According to PBEsol, Si2 Ti1 W1 (space group Pmc21, #26) (uniaxial strain ε = +1.5% along [010]) has an atomic volume of 14.2 Å³/atom.

At the PBE level, As1 Nb1 Se4 (space group Cmmm, #65) shows an atomic volume of 25.2 Å³/atom.

At the PBE level, Fe1 Ge2 La2 Mo1 (space group P-4m2, #115) shows an atomic volume of 22.0 Å³/atom.

At the PBEsol+D3 level, MgZn3O4 (space group P3m1) (+1.6% biaxial strain in the (0001) plane) shows an atomic volume of 11.8 Å³/atom.

According to PBE+D3(BJ)-ATM, WC-type NbN (space group P-6m2, #187) has an atomic volume of 10.7 Å³/atom. In the lab, it shows a volume of 10.44 Å³/atom (diffraction).

According to SevenNet-0 (machine-learned potential), antiperovskite Li3OBr (space group Pm-3m, #221) has an atomic volume of 12.8 Å³/atom. When it is measured, the volume is 13.35 Å³/atom (diffraction).

According to PBEsol, Al1 O3 Sc1 (space group R3c, #161) (at 2.5 gigapascals) has an atomic volume of 9.6 Å³/atom. Experiment gives Al1 O3 Sc1 (Pnma) at ambient pressure a volume of 9.30 Å³/atom (diffraction).

According to PBE, Ga5 Lu3 Ni1 (space group P-62m, #189) (uniaxial strain ε = -1% along [0001]) has an atomic volume of 18.4 Å³/atom.

At the rev-vdW-DF2 level, PbHgS2 (space group Amm2) shows an atomic volume of 24.7 Å³/atom.

At the PBE level, Ge1 Si3 (space group P21/m, #11) shows an atomic volume of 21.3 Å³/atom.

According to GFN1-xTB (tight binding), Al4 P3 Sb1 (space group Amm2, #38) has an atomic volume of 22.1 Å³/atom.

At the PET-MAD-S 1.6 (machine-learned potential) level, Ge1 Pb1 Sn2 (space group P3m1, #156) shows an atomic volume of 33.8 Å³/atom.

At the vdW-DF-cx level, Ba1 Se3 (space group P-421m, #113) ((001) biaxial strain, ε = +2.25%) shows an atomic volume of 28.1 Å³/atom. When unstrained Ba1 Se3 (P-421m) is measured, the volume is 28.15 Å³/atom (diffraction).

At the PET-OMAD-S+D3(BJ) (machine-learned potential) level, Cd1 O8 Sn2 Zn3 (space group Pm, #6) (uniaxial strain ε = -3.6% along [001]) shows an atomic volume of 11.5 Å³/atom.

According to PET-OMat-S (machine-learned potential), FeSi-type RuSi (space group P213, #198) has an atomic volume of 13.3 Å³/atom.

According to LDA, Pb1 S2 Sn1 (space group Pmc21, #26) has an atomic volume of 23.6 Å³/atom.

According to PBEsol, C1 Si2 (space group Imma, #74) has an atomic volume of 12.1 Å³/atom.

According to GFN1-xTB (tight binding), C1 Ge1 Si2 (space group P3m1, #156) ((0001) biaxial strain, ε = -1%) has an atomic volume of 16.3 Å³/atom.

At the PBE+D3(BJ) level, O2 Si1 (space group I41/amd, #141) shows an atomic volume of 8.7 Å³/atom. Experimentally, O2 Si1 (P3221) has a volume of 12.55 Å³/atom (diffraction).

At the PBE level, ZrHfN2 (space group P-6m2) shows an atomic volume of 11.9 Å³/atom.

According to MACE-MPA-0 (machine-learned potential), Mn1 O6 Pb2 Ti1 (space group P4/mmm, #123) ((001) biaxial strain, ε = +1%) has an atomic volume of 12.5 Å³/atom.

At the BLYP level, Ge2 Ru1 (space group Cmce, #64) ((001) biaxial strain, ε = -2%) shows an atomic volume of 17.5 Å³/atom.

At the WC level, rock-salt NbC shows an atomic volume of 11.1 Å³/atom. In the lab, it shows a volume of 11.16 Å³/atom (diffraction).

According to PBEsol, B2 LuAu (space group Pm-3m, #221) has an atomic volume of 21.1 Å³/atom. In the lab, it shows a volume of 21.35 Å³/atom (diffraction).

According to PBE, As3 P1 Pb6 (space group R-3m, #166) has an atomic volume of 33.9 Å³/atom.

At the MEAM (force field) level, MnFe2 (space group Cmme) (+0.8% biaxial strain in the (100) plane) shows an atomic volume of 12.0 Å³/atom.

According to PBEsol, Co2 Ge1 Ni2 Si3 (space group Pm, #6) (uniaxial strain ε = +1% along [001]) has an atomic volume of 11.9 Å³/atom.

According to r²SCAN, double perovskite Ba2ScSbO6 has an atomic volume of 13.9 Å³/atom.

At the PBE level, N2 Sc1 Ta1 (space group P63/mmc, #194) shows an atomic volume of 10.8 Å³/atom.

According to PBE+D3(BJ), L12 NbRu3 ((001) biaxial strain, ε = -1.6%) has an atomic volume of 14.2 Å³/atom.

At the PBEsol level, Cu2 Mg1 Se2 (space group P-4m2, #115) (uniaxial strain ε = +0.5% along [100]) shows an atomic volume of 19.2 Å³/atom.

At the rev-vdW-DF2 level, Fe1 Se1 (space group P63/mmc, #194) shows an atomic volume of 15.2 Å³/atom. When it is measured, the volume is 17.02 Å³/atom (diffraction).